Simulation summary

MS-B86bl run on CaPdNiP₂ in No. 119 (remark: doubtful: it includes the strain energy of another functional's geometry) finished: formation enthalpy = -0.77 eV/atom
DFT (PBEsol) run on ordered Hf₀.₂₅Ti₁.₇₅N in No. 44 (remark: without LO-TO splitting) finished: highest phonon wavenumber at q = 0 (without LO–TO splitting) = 646 cm-1
r2SCAN meta-GGA run on Fe₂CoNi₃(010) surface in No. 65, 10.4 Å thick film (remark: doubtful) finished: degree of spin polarisation around EF = -55.86 %
vdW-DF2 run on TiMn₂Sb(110) surface in No. 225, 4.2 Å thick film (remark: doubtful) finished: DOS within ~0.2 eV of EF = 0.774 states/eV per atom, degree of spin polarisation around EF = -5.77 %, largest single-site spin moment (m_max) = 2.048 μ_B
r2SCAN meta-GGA run on KNa₂ScBr₆ in No. 146 finished: a-axis lattice constant = 7.381 Å, lattice parameter c = 20.16 Å
DFT (PBEsol) run on Fe₂Co₃Ni₂(100) surface in No. 12, 3.8 Å thick film finished: WF = 4.36 eV
HSE06 hybrid DFT run on Ca₂MgGa₃Al₄ in No. 115, neutral vacant Ca site, 30-atom simulation cell finished: DOS within ~0.4 eV of EF = 0.215 states/eV per atom
DD-r2SCANH run on tetragonal AgGaS₂, Li atom occupying an Ag lattice site, 1 in every 8 substituted finished: calculated max. energy gap near EF = 2.803 eV, calculated energy of the lowest unoccupied state relative to the highest occupied state = 2.803 eV; vs experiment: undoped AgGaS2 (I-42d): band gap = 2.73 eV
OFR2 run on Ca₄Pt₃ in No. 166 finished: calculated energy gap = 0.00 eV
r2SCAN meta-GGA run on Pu₂TaRh₉ in No. 164 finished: GH = 98.88 GPa, modulus of elasticity (Hill average) = 260.5 GPa, highest phonon frequency at q = 0 for the cell used in the calculation = 219.4 cm-1, Poisson's ratio (Voigt–Reuss–Hill average) = 0.317, longitudinal sound speed in the polycrystalline material = 5.048 km/s, polycrystalline shear wave velocity = 2.611 km/s
HSE06 hybrid DFT run on LiMoS₂ in No. 2, neutral S-on-Li antisite defect (site 2 of 2), 32 atoms per supercell, pure elements as reference (remark: doubtful: it includes the strain energy of another functional's geometry) finished: E_f = 3.68 eV
r2SCAN meta-GGA run on Cs₃GaP₂ in No. 14, Cd atom occupying a Ga lattice site (site 1 of 2), 1 in every 8 substituted finished: a-axis lattice constant = 11.31 Å, cell length b = 8.695 Å, lattice parameter c = 19.17 Å, mean distance between the dopant and its 3 nearest neighbours = 2.511 Å, volume change per atom = 0.664 %